Computed values

Q: What does PBEsol give for Al$_2$O$_3$ [R-3, No. 148] (ε$_{biax}$ = -4.5% in the (0001) plane)?
A: The electron band mass is 0.42 m0.

Q: What does PBEsol give for B3 BeSe?
A: The static dielectric constant κ is 7.7.

Task: estimate the r2SCAN result for Zr$_3$SrBa$_2$O$_9$ [Cmmm, No. 65] (at a pressure of 5 GPa).
Answer: a-axis lattice constant 5.870 Å, lattice parameter b 17.59 Å, c lattice constant 4.148 Å, volumetric mass density 6.049 g cm⁻³, mean NN distance 2.239 Å and mean distance between the zirconium site and the 6 closest atoms 2.074 Å

Task: estimate the r2SCAN result for TiSiO$_4$ [Cmmm, No. 65].
Answer: average volume per atom 9.1 Å³/atom

Task: estimate the r2SCAN result for Sn$_4$CuAu$_3$ [P2/m, No. 10] (uniaxial strain ∥ [001]: -2%).
Answer: DOS near E$_F$ (about ±0.2 eV) 0.312 states/eV per atom, total energy per atom referenced to zero strain 1.786 meV/atom and uniaxial stress (+ tensile, − compressive) -1.341 GPa

Q: What does r2SCAN give for Sn$_3$C$_2$Ge [P3m1, No. 156]?
A: The average volume per atom is 19.9 Å³/atom.

Task: estimate the PBE result for ZnCd$_3$Te$_2$Se$_2$ [Cmm2, No. 35].
Answer: maximum first-shell Se–neighbour separation r$_{max}$ 2.725 Å

Q: What does PET-OMat-S (machine-learned potential) give for Sn$_3$RhLa [I4mm, No. 107]?
A: The average volume per atom is 25.6 Å³/atom.

Q: What does PBEsol give for In [Fm-3m]?
A: The average volume per atom is 25.6 Å³/atom.
In the lab, In (I4/mmm) shows a volume of 25.49 Å³/atom (diffraction).

Task: estimate the PET-OMat-S (machine-learned potential) result for lime (CaO) (at a pressure of 9 GPa) (remark: without LO-TO splitting).
Answer: highest optical phonon frequency at Γ 306 1/cm
Experimentally, CaO (Fm-3m) at ambient pressure has a highest zone-centre phonon of 295 cm⁻¹ (infrared dielectric response).

Task: estimate the PBE+D3(BJ) result for Lu$_2$MgS$_4$ [Fd-3m, No. 227] (ε$_{biax}$ = +3.6% in the (001) plane).
Answer: computed direct band gap 1.692 eV

Task: estimate the r2SCAN result for Na2SrGeS4 [I-42m] (+3% uniaxial strain along [001], other dimensions held).
Answer: computed direct band gap 2.912 eV
In the lab, unstrained Na2SrGeS4 (R3c) shows a band gap of 3.8 eV (powder, optical absorption edge).

Q: What does AM05 give for GeVCSn [P3m1, No. 156] (remark: not the ground state)?
A: The net magnetization is 0.33 Bohr magnetons per atom.

Q: What does LDA (VWN) give for HgY [Pm-3m, No. 221] (ε$_{biax}$ = -2% in the (001) plane)?
A: The computed bandgap is 0.00 eV.

Q: What does LDA give for L12 Fe3Ni [Pm-3m] (on the lattice of Fe3Pt)?
A: The mean NN distance is 2.494 Å and the mean distance between the nickel site and the 12 closest atoms is 2.494 Å.

Q: What does revPBE give for A-type Y$_2$O$_3$ (ε$_{biax}$ = +1% in the (0001) plane)?
A: The electron band mass is 0.81 m0.